Crystal  Symmetry  Method  Remark  Result  lab value
SrMnPt2(CN)4  C2/m  DFT (r2SCAN)  the magnetic order is undecided  net magnetic moment μ 0.00 μ_B/atom  -
Cs2InGaF6  Fm-3m  r2SCAN+rVV10  -  net magnetic moment μ 0.00 μ_B/atom  -
Ag2GeTe3  Cc  hybrid DFT (HSE06)  -  calculated min. direct gap 0.63 eV; mass density 5.89 g/cm^3; E_compound − E_competing phases -28 meV per atom  -
BaHgTl  P63/mmc  DFT (r2SCAN)  -  net magnetic moment μ 0.00 μ_B/atom  -
SrNiSn  P21/c  DFT (r2SCAN)  -  mass density 5.89 g/cm^3; E_compound − E_competing phases 40 meV per atom; cohesive energy of the solid 3.73 eV per atom; density of states at the Fermi level 0.32 per eV per atom  -
Ac2HAsO2  Cm  DFT (r2SCAN)  -  E_form -2.44 eV per atom  -
B1 magnesium monosulfide  -  a fit to the RPA's screening (on r2SCAN's bands)  -  screening parameter μ 1.28 Å⁻¹  -
Ni3(SeO3)3·H2O  P-1  r2SCAN+U  the magnetic order is undecided  net magnetic moment μ 0.00 μ_B/atom  -
KNa2MnF6  P-3  r2SCAN+U  -  calculated bandgap 0.22 eV  -
Co3RuO6  R3  r2SCAN+U  -  calculated bandgap 0.96 eV  -
Na2NbF6  P42/mnm  DFT (r2SCAN)  -  cell volume per atom 14.2 Å^3/atom  volume = 14.51 Å³/atom (diffraction)
ZrNiAs  Pnma  DFT (r2SCAN)  -  cell volume per atom 15.3 Å^3/atom  -
cattierite (cobalt disulphide)  -  DFT-PBE  -  E_form -0.36 eV per atom  formation enthalpy = -36.6 kcal/mol (pyrite, 298 K)
Hf5Al3  P63/mcm  DFT (r2SCAN)  -  mass density 10.04 g/cm^3; E_compound − E_competing phases 49 meV per atom; cohesive energy of the solid 5.66 eV per atom; density of states at the Fermi level 0.79 per eV per atom  -
LaEuO2Se  Cmcm  DFT (r2SCAN)  -  magnitude of the spin polarization at the Fermi level 0.0 %  -
K2Na2Zn3F10  I4/mmm  DFT (r2SCAN)  -  cell volume per atom 13.2 Å^3/atom  -